Calculated properties

We ran PBE0@PBE on monoclinic HfSi2N4 in Cc (uniaxial strain ∥ [100]: -3.6%, transverse dimensions constant) and found that its calculated lowest direct bandgap is 3.969 eV.
We ran DFT-PBE on HfZr3C4 in P-43m and found that its calculated lowest direct bandgap is 0.460 eV.
We ran DFT-HSE06 on SnPt2S6 in P-3m1 (-2% biaxial strain in the (0001) plane) and found that its calculated lowest direct bandgap is 1.845 eV.
When GaPO4 (P3121) at ambient pressure is measured, the band gap is 7.1 eV. We ran HSEsol on alpha-GaPO4 (P = 4 GPa) and found that its calculated lowest direct bandgap is 6.979 eV.